| crystal | symmetry | case | functional | remark | result | experiment |
|---|---|---|---|---|---|---|
| Ba4GeBr4 | C2/m, #12 | neutral Ge_Br center (5-fold site), 27-atom simulation cell | r²SCAN | doubtful: the moment doesn't fit the electron count, so bands are partly filled on this k-mesh | total spin moment per cell 2 μ_B; highest spin magnetic moment among all atomic sites 0.952 μ_B | - |
| CuGeAsS | R3m | (11-20) surface, 7.6 Å film | r²SCAN | - | ionization potential 5.2 eV | - |
| YTlGeBr6 | P312 | (11-20) surface, 3.6 Å film | GGA-PBEsol | doubtful: the cell's symmetry or starting geometry may have kept it from a lower structure | surface energy σ 0.2 J/m² | - |
| copper trifluoride (CuF3) | C2/m, #12 | freestanding sheet, 2-layer slab | HISS | - | magnetic moment 0.5 μB per atom | - |
| CoPdNi4 | P3m1, #156 | (11-20) surface plane, slab thickness = 7.6 Å | HSE | doubtful: the run may have ended in a false, metastable or unconverged electronic or spin state | electronic density of states near the Fermi level (within about 0.2 eV) 0.205 states/eV per atom; spin polarization around the Fermi energy -3.97 %; highest spin magnetic moment among all atomic sites 2.222 μ_B | - |
| Si2CN4 | Aea2 | - | r²SCAN | - | lattice parameter a 5.468 Å; cell parameter along the b axis 13.93 Å; c 4.850 Å | a = 5.44, b = 13.58, c = 4.81 Å (powder, diffraction, on the paper's own axes) |
| β′-molybdic anhydride | - | Zr_Mo center (site 2 of 2), 1 out of 8 | GGA-PBEsol | doubtful: the moment doesn't fit the electron count, so bands are partly filled on this k-mesh | total spin moment per cell 1.333 μ_B; highest spin magnetic moment among all atomic sites 0.142 μ_B | - |
| Ca2RhAl3 | R-3m, #166 | neutral V_Al center, 24-atom simulation cell | GGA-PBEsol | - | electronic density of states near the Fermi level (within about 0.4 eV) 0.550 states/eV per atom | - |
| KGaPo2 | I4/mcm | (101) surface, 5.5 Å film | GGA-PBEsol | - | ionization potential 4.2 eV | - |
| YScInN3 | P4/nmm, #129 | (001) surface plane, slab thickness = 13.9 Å | r²SCAN | - | surface energy σ 0.9 J/m² | - |
| TaWGe | P-62m | (10-10) surface, 12.2 Å film | v2-sregTM | - | electronic density of states near the Fermi level (within about 0.2 eV) 0.537 states/eV per atom | - |
| SrHg3 | P63/mmc, #194 | (0001) surface plane, slab thickness = 7.6 Å | GGA-PBEsol | - | work function φ 3.6 eV | - |
| SrCoSeO6 | P312 | - | MACE-MPA-0 (machine-learned potential) | without LO-TO splitting | highest phonon wavenumber at q = 0 (without LO–TO splitting) 607 cm^-1 | - |
| SbTeCl | P3m1, #156 | freestanding sheet, 1 layer thick | HSE06+D3(BJ) | doubtful | ionization potential 7.2 eV | - |
| AgZn2GaS4 | I-42m, #121 | (100) surface plane, slab thickness = 8.2 Å | GGA-PBEsol | - | ionization potential 6.1 eV | - |
| BeAs2 | P21/c, #14 | (001) surface plane, slab thickness = 11.0 Å | PBEsol+D3(BJ) | - | E_vac − E_CBM 4.7 eV | - |
| SrIr2Si2 | - | (100) thin film, around 8 Å in thickness, indices relative to the ordered structure's axes, outermost Ir exchanged for Ni | HISS | - | electronic density of states near the Fermi level (within about 0.2 eV) 0.474 states/eV per atom | - |
| LuLaO2 | R-3m, #166 | (11-20) surface plane, slab thickness = 6.7 Å | r²SCAN | - | surface energy σ 1.5 J/m² | - |
| Cd2Zn3Se2Te3 | Cm, #8 | - | HLE16 | - | calculated band gap Eg 1.8 eV | - |
| HfTiTa2Ge2 | I4mm, #107 | (100) surface plane, slab thickness = 5.7 Å | r²SCAN | - | electronic density of states near the Fermi level (within about 0.2 eV) 1.115 states/eV per atom | - |
| B2 cobalt monoaluminide | - | Hg_Al center, 1 out of 16 | r²SCAN | - | electronic density of states near the Fermi level (within about 0.4 eV) 0.421 states/eV per atom | - |
| KScRu2O6 | Imm2 | (100) surface, 8.4 Å film | GGA-PBEsol | - | magnetic moment 0.1 μB per atom | - |
| Pb3S2I2 | - | (110) film, about 12 Å thick (on the ordered crystal's own axes), with Ge for the outermost Pb | r²SCAN | - | E_vac − E_CBM 3.8 eV | - |
| Ru4IrRh3Co6 | Pm, #6 | - | r²SCAN | doubtful: it includes the strain energy of another functional's geometry | formation enthalpy 0.1 eV/atom | - |
| RbLiSnF6 | P312, #149 | - | SevenNet-l3i5 (machine-learned potential) | - | mean atomic volume 18 A^3/atom | - |
| zirconium ruthenium phosphide (ZrRuP) | P31m, #157 | neutral V_Zr center, 27-atom simulation cell, with respect to the elemental phases | rev-vdW-DF2 | doubtful: it includes the strain energy of another functional's geometry | defect formation energy 3.1 eV | - |
| In5PAsSb3 | Imm2 | (010) surface, 6.7 Å film | GGA-PBEsol | - | ionization potential 4.6 eV | - |
| NbTeBr3 | P2/c, #13 | neutral V_Br center (site 1 of 3), 40-atom simulation cell, with respect to the elemental phases | PET-OMat-S+D3(BJ) (machine-learned potential) | - | defect formation energy 2.5 eV | - |
| Y4ScAu5 | P4/mmm | - | HISS | - | electronic density of states near the Fermi level (within about 0.2 eV) 0.456 states/eV per atom | - |
| Ga4Al3P4As3 | Imm2, #44 | neutral V_Ga center (site 3 of 4), 28-atom simulation cell | HSE | - | calculated widest band gap in the vicinity of the Fermi level 1.066 eV; calculated E_gap (HOMO-LUMO) 0.000 eV | - |
| SrHg2In2 | I4/mmm, #139 | (100) surface plane, slab thickness = 6.9 Å | SCAN+rVV10 | - | calculated band gap Eg 0.0 eV | - |
| Ba2CaMoO6 | C2/m | neutral Ba vacancy, 30-atom cell | GGA-PBEsol | - | average outward relaxation of the first-neighbor shell around the defect 0.130 Å; largest host-atom relaxation distance 0.369 Å | - |